DFT results

* orthorhombic Ag₂Zn (Fmmm, No. 69): PBEsol V/N 15.7 Å3/atom
* rhombohedral In₃Al₂P₂Sb₃ (R3m, No. 160), uniaxially strained by +3% along [11̄00]: PBEsol V/N 28.8 Å3/atom
* monoclinic C₃IN (P2₁/m, No. 11): r²SCAN+D4+SOC V/N 21.4 Å3/atom
* Sr2Y (R-3m): r²SCAN V/N 46.0 Å3/atom
* orthorhombic NbInPb (Cmcm, No. 63): PBEsol V/N 21.5 Å3/atom
* trigonal BaMgPd₂Zn₂ (P3̄m1, No. 164), +0.5% equibiaxial strain in (112̄0): PET-OMat-S (machine-learned potential) V/N 22.2 Å3/atom
* monoclinic HgZn₃Te₂S₂ (Cm, No. 8): Stillinger-Weber (force field) V/N 25.3 Å3/atom
* rhombohedral Cs₃WO₃F₃ (R3, No. 146): r²SCAN V/N 21.6 Å3/atom
* Ca2CdAs2 (Cmc21): rev-vdW-DF2 V/N 25.3 Å3/atom [experiment: volume = 25.44 Å³/atom (296 K, diffraction)]
* cubic TiNbMoCu (F4̄3m, No. 216), +1% equibiaxial strain in (001): HSE06 V/N 15.6 Å3/atom
* trigonal InGa₂Al₃Sb₆ (P3m1, No. 156), +2% equibiaxial strain in (112̄0): PBEsol V/N 30.7 Å3/atom
* ReB2 (P63/mmc): r²SCAN V/N 8.9 Å3/atom
* A15 V₃Al: vdW-DF-C09 (remark: doubtful) V/N 13.6 Å3/atom
* A15 Nb₃Si (Pm3̄n, No. 223), +3% equibiaxial strain in (001): r²SCAN V/N 17.2 Å3/atom [experiment: unstrained Nb3Si (Pm-3m): volume = 18.79 Å³/atom (diffraction)]
* cubic BaSiF₆ (barium hexafluorosilicate) (Fm3̄m, No. 225), +1.5% equibiaxial strain in (001): r²SCAN V/N 20.2 Å3/atom [experiment: unstrained BaSiF6 (R-3m): volume = 13.08 Å³/atom (diffraction)]
* tetragonal AgAlSe₂ (silver aluminum selenide) (P4̄m2, No. 115), +1.5% equibiaxial strain in (001): PET-OMAD-S (machine-learned potential) V/N 24.3 Å3/atom [experiment: unstrained AgAlSe2 (I-42d): volume = 23.83 Å³/atom (diffraction)]
* orthorhombic LaSeCl (Pnma, No. 62): PBEsol V/N 24.3 Å3/atom
* hexagonal Ni₆SnSb (P6̄m2, No. 187): LDA V/N 12.1 Å3/atom
* cubic Ti₃GaB (Pm3̄m, No. 221): rVV10 V/N 15.4 Å3/atom
* orthorhombic Na₄In₂PSb (Amm2, No. 38): optB88-vdW V/N 26.8 Å3/atom
* trigonal Na₂PbS₂ (P3̄m1, No. 164): r²SCAN V/N 24.4 Å3/atom
* SrMgCu2Hg2 (P-3m1): r²SCAN V/N 21.6 Å3/atom
* rhombohedral V₃Mo₃Sb₂ (R32, No. 155): HISS V/N 15.1 Å3/atom
* HfAu (P4/nmm): r²SCAN V/N 19.2 Å3/atom